r2SCAN run on zirconium tin antimonide Zr5SnSb3 in P6_3/mcm, (10-10) slab finished: WF = 4.2 eV
r2SCAN run on RbNb6S8 in P-3 finished: elongation of the Wulff shape = 1.05, ECS flatness = 1, dominant facet family's share of the equilibrium crystal shape (ECS) area = 30 %, average surface energy γ_avg of the Wulff particle = 0.996 J/m^2, formation energy E_f of 5 nm NPs = -1.217 eV/atom, ECS sphericity = 0.96
r2SCAN run on triclinic BiTaO4 (remark: no self-trapped carrier was found) finished: self-trapping energy of the electron polaron = 0.00 eV
HSE06 run on rubidium niobium fluoride Rb2Nb3F9 in C2/m finished: theoretical band-gap energy = 2.2 eV
r2SCAN run on platinum palladium silicide Pt2PdSi in Cmcm finished: modulus of rigidity = 41 GPa, Young modulus = 117 GPa
PBEsol run on perovskite SrIrO3 in Pnma finished: modulus of rigidity = 56 GPa, Young modulus = 154 GPa
PBEsol run on barium zinc oxide Ba2ZnO3 in C2/c finished: volume = 17 Å^3/atom; vs expt.: volume = 17.36 Å³/atom (diffraction)
HSE06 run on LiBeP in F-43m finished: volume = 13 Å^3/atom; vs expt.: LiBeP (P4/nmm): volume = 13.15 Å³/atom (diffraction)
r2SCAN run on nickel rhodium fluoride NiRh2F9 in P321 finished: formation energy from the elements = -1.8 eV/atom
rev-vdW-DF2 run on hafnium tin hydride HfSn15H64 in P1 finished: theoretical band-gap energy = 3.6 eV
r2SCAN run on thallium bismuth telluride Tl5BiTe4 in C2/m finished: ρ = 7.87 g/cm³, ΔE vs. competing phases = 45 meV per atom, cohesive energy of the solid = 2.50 eV/atom
r2SCAN run on hafnium zirconium nitride Hf2ZrN4 in Pnma finished: net spin moment = 0.0 μ_B/atom
r2SCAN run on intermetallic Rh4Zn3Al in P4/mmm finished: net spin moment = 0.0 μ_B/atom
r2SCAN run on TiBe8Sn7As16 in I-4, (213) surface (remark: may be polar) finished: surface energy per unit area = 1.0 J/m^2
the study of a defect (r²SCAN, against HSE06's band edges) run on ordered CdSe0.75S0.25 in Pmn2_1, K in an interstitial position (K_i) finished: formation energy of the defect with the Fermi level at mid-gap, under growth conditions that favour it = 0.57 eV, formation energy of the interstitial with the Fermi level at midgap, referenced to the pure element = -0.95 eV
r2SCAN run on zirconium copper silicide ZrCu6Si2 in P4/mmm, (113) slab finished: surface energy per unit area = 1.6 J/m^2